Simulation summary

Q: What does r2SCAN+rVV10 give for HfGeSe (space group P4/nmm)?
A: The K_0 is 121 GPa.

Q: What does DFT-r2SCAN give for the (101) surface of Yb4Ni2C5 (space group Pmm2)?
A: The r2SCAN E_ads(H2, molecular) is -0.19 eV.

Task: estimate the RPBE result for Sn7Rh3(111) surface (space group Im-3m) (remark: on (111), next to Rh).
Answer: E_a(H2(g) dissociative adsorption, RPBE) 1.07 eV, RPBE energy of the H2 dissociation transition state relative to the gas-phase molecule and clean surface 1.07 eV and RPBE dissociative adsorption energy of H2 (adjacent fragments) 0.71 eV

Q: What does DFT-PBEsol give for NbZr4C4 (space group I4/m)?
A: The total magnetic moment per atom is 0.00 Bohr magnetons per atom.

Q: What does DFT-r2SCAN give for inverse perovskite SnEu3O?
A: The elastic shear modulus is 41 GPa and the E is 98 GPa.

Q: What does DFT-HSE06 give for tetragonal LaVO4 (space group I41/amd)?
A: The calculated smallest direct gap is 4.61 eV.

Q: What does DFT-r2SCAN give for a neutral V_C center in Nb2Ti2C3 (space group C2/m) (C-rich)?
A: The formation energy E_f is 1.86 eV.

Task: estimate the DFT-HSE06 result for Ta2Zn3O8 (space group C2/c).
Answer: calculated smallest direct gap 5.40 eV, mass density 7.09 g cm⁻³ and decomposition energy (negative if stable) -14 meV/atom
Experiment gives it a band gap of 4.5 eV (powder, UV-Vis diffuse reflectance).

Task: estimate the DFT-r2SCAN result for Gd3In (space group Pm-3m).
Answer: K_0 48 GPa

Task: estimate the DFT-r2SCAN result for the (331) surface of PdPt6Cu (space group Fm-3m).
Answer: specific surface energy 1.93 J/m^2

Task: estimate the DFT-r2SCAN result for Ag3Tm3Sb4 (space group I-43d).
Answer: mass density 9.19 g cm⁻³ and decomposition energy (negative if stable) 146 meV/atom

Task: estimate the DFT-PBEsol result for an O_i center in Rh2SrB2 (space group Fddd).
Answer: binding energy of a single interstitial O atom 2.30 eV, ΔV_rel(O_i) 8.2 Å3 and change in total cell magnetisation on addition of one oxygen atom 0.00 Bohr magnetons

Q: What does HSE06+D3 give for AlCuP2S6 (space group R3)?
A: The calculated smallest direct gap is 3.53 eV, the mass density is 3.04 g cm⁻³ and the decomposition energy (negative if stable) is 2 meV/atom.

Task: estimate the DFT-r2SCAN result for AlCo2Gd2C (space group Immm).
Answer: mass density 7.48 g cm⁻³, decomposition energy (negative if stable) 13 meV/atom, cohesive energy (E_coh) 5.12 eV/atom and N(E_F) 0.52 per eV per atom

Task: estimate the DFT-HSE06 result for Li3LaSb2 (space group P-3m1).
Answer: calculated electronic band gap 0.44 eV

Task: estimate the the study of doping limits (r2SCAN+rVV10, against HSE06's band edges) result for In5AgSe8 (space group P-42m).
Answer: E_C − E_F at the n-type doping limit -0.12 eV and p-type doping limit above the VBM 0.48 eV

Q: What does DFT-r2SCAN give for Sn2Sm2O7 (space group P2_1/c)?
A: The E_f is -2.64 eV/atom.
Experiment gives Sn2Sm2O7 (Fd-3m) a formation enthalpy of -3059 kJ/mol (drop solution calorimetry with the oxides' enthalpies).

Q: What does r2SCAN+rVV10 give for EuSrAs2 (space group P-62m)?
A: The calculated electronic band gap is 0.00 eV.

Task: estimate the DFT-r2SCAN result for Al4Gd(101) surface (space group Imma).
Answer: specific surface energy 1.27 J/m^2

Task: estimate the DFT-r2SCAN result for Y3ReC3 (space group Cmcm).
Answer: elastic shear modulus 73 GPa and E 185 GPa

Task: estimate the r2SCAN+rVV10 result for a Cl_i center in ordered MgTe0.5Se0.5 (space group R3m) (remark: may include the filling of a band).
Answer: binding energy of a single interstitial Cl atom 0.11 eV

Task: estimate the DFT (LDA) result for BaNaGe (space group Cmcm).
Answer: K_0 21 GPa

Task: estimate the DFT-r2SCAN result for Sn4Rh8Sm3 (space group Fm-3m).
Answer: E_f -0.69 eV/atom

Task: estimate the DFT-HSE06 result for Ga2InAg3Se6 (space group I-4).
Answer: calculated electronic band gap 1.26 eV